At the PET-OMat-S+D3(BJ) (machine-learned potential) level, ordered Hf0.25Zr0.75Cl2 (space group R3m, no. 160) shows an arithmetic mean of the Voigt and Reuss shear moduli of 27.70 GPa, a VRH Young's modulus of 68.02 GPa, an elastic modulus C11 of 149.8 GPa, an elastic modulus C12 of 17.37 GPa, an elastic modulus C13 of 10.65 GPa and an elastic modulus C33 of 49.28 GPa. At the AM05 level, hexagonal MnCoGe ((10-10) plane strained biaxially by +0.8%) shows a DOS near EF (about ±0.2 eV) of 0.857 states/eV per atom, a spin polarisation near the Fermi level of -32.92 % and a largest atomic spin magnetic moment of 2.937 μB. Experiment gives MnCoGe (hexagonal Ni2In-type, P63/mmc) an ordered moment of 2.4 μB (for Mn, NMR). At the PET-MAD-S 1.6 (machine-learned potential) level, Sc2HfIr2 (space group P-3m1) shows an incompressibility of 128 GPa. According to DFT-LDA, V2Cr3 (space group I4/mmm, no. 139) ((110) plane strained biaxially by +1%) has a DOS near EF (about ±0.2 eV) of 0.627 states/eV per atom, an energy relative to the unstrained structure of 2.459 meV per atom and a mean biaxial stress (tension positive) of 3.406 GPa.